Computed values

Within PBE+D3(BJ), monoclinic TiSnS$_2$Se$_2$ [P2/m] (on the lattice of TiPtS2Se2) is found to have a computed bandgap energy of 0.00 eV.
Within GGA-PBE, tetragonal ordered Hf$_{0.25}$Ti$_{0.75}$ [P4/mmm] (+2.25% shear strain between [110] and [001]) is found to have a computed bandgap energy of 0.00 eV.
HfSSe [P3m1] (P3m1 order with 50% unlike pairs) was studied in HSE06@PBE, where its computed bandgap energy equals 1.35 eV.
tetragonal Ti$_2$GeO$_2$ [I-4m2] was studied in r2SCAN+rVV10 (remark: doubtful: the gap is so narrow that the bands may be crossed or inverted), where its computed bandgap energy equals 0.10 eV.
In experiments on unstrained SiC (3C, F-43m), the band gap is 2.36 eV (300 K). Within GW (G0W0 from PBE), 3C-silicon carbide (-1% biaxial strain in the (111) plane) is found to have a computed bandgap energy of 2.08 eV.
Within vdW-DF-cx, orthorhombic CuCo$_2$O$_2$S$_2$ [Imma] (+1% uniaxial strain along [001]) is found to have a computed bandgap energy of 0.00 eV.
Within r2SCAN+D3(BJ)-ATM, orthorhombic RuTiV$_2$O$_8$ [Imm2] is found to have a computed bandgap energy of 0.00 eV.
Experiment gives GeS (Pnma) a band gap of 1.69 eV (orthorhombic layered, 80 K, optical absorption). orthorhombic germanium monosulfide [Pnma] was studied in HSE, where its computed bandgap energy equals 1.68 eV.
trigonal Nb$_3$RuN$_4$ [P3m1] was studied in revPBE, where its computed bandgap energy equals 0.00 eV.
When unstrained NiAs (niccolite, P63/mmc) is measured, the band gap is 0 eV (metallic, no gap). nickeline (NiAs) [P63/mmc] (-2.4% biaxial strain in the (0001) plane) was studied in GGA-PBE, where its computed bandgap energy equals 0.00 eV.
Within GGA-PBEsol, monoclinic ordered CdS$_{0.5}$Te$_{0.5}$ [Cm] (+3% biaxial strain in the (010) plane) is found to have a computed bandgap energy of 0.00 eV.
MgAu4Sn [F-43m] was studied in r²SCAN, where its computed bandgap energy equals 0.00 eV.
Within GGA-PBEsol, monoclinic ordered CuScS$_{1.5}$Se$_{0.5}$ [C2] (at 0.5 GPa) is found to have a computed bandgap energy of 1.10 eV.
Within GGA-PBE, a freestanding sheet of SnPtSe$_2$S$_2$ (+1.5% biaxial strain in its plane) is found to have a computed bandgap energy of 0.85 eV.
Within vdW-DF2, rhombohedral ordered CdS$_{0.6}$Se$_{0.4}$ [R3m] (at 4 GPa) is found to have a computed bandgap energy of 0.52 eV.
orthorhombic ordered In$_{0.4}$Ga$_{0.4}$Al$_{0.2}$P [C222] was studied in HSE, where its computed bandgap energy equals 2.17 eV.
In experiments on GaSb (F-43m), the band gap is 0.75 eV (zincblende, 300 K). Within PBEsol+D3(BJ), gallium antimonide-I is found to have a computed bandgap energy of 0.21 eV.
Within GGA-PBEsol, trigonal Ti$_2$TaW$_3$ [P3m1] (+1.6% biaxial strain in the (0001) plane, other dimensions held) is found to have a computed bandgap energy of 0.00 eV.
Within GGA-PBE, monoclinic YSc$_2$AlN$_4$ [Pm] (on the lattice of YGa2AlN4) is found to have a computed bandgap energy of 2.43 eV.
orthorhombic Zr$_2$TiSiO$_8$ [Cmm2] was studied in PBE0, where its computed bandgap energy equals 4.52 eV.
Within DFT-LDA, YGaAl2N4 [P-42m] (+1% uniaxial strain along [001]) is found to have a computed bandgap energy of 1.86 eV.
monoclinic GeSi$_2$N$_4$ [Cc] (-0.8% uniaxial strain along [100]) was studied in HSE06@PBE, where its computed bandgap energy equals 4.73 eV.
trigonal Cs$_2$PdC$_2$ [P-3m1] was studied in GW (G0W0 from LDA), where its computed bandgap energy equals 2.35 eV.
In experiments on BaTiO3 (P4mm), the band gap is 3.2 eV (tetragonal). tetragonal barium titanate was studied in r²SCAN, where its computed bandgap energy equals 2.24 eV.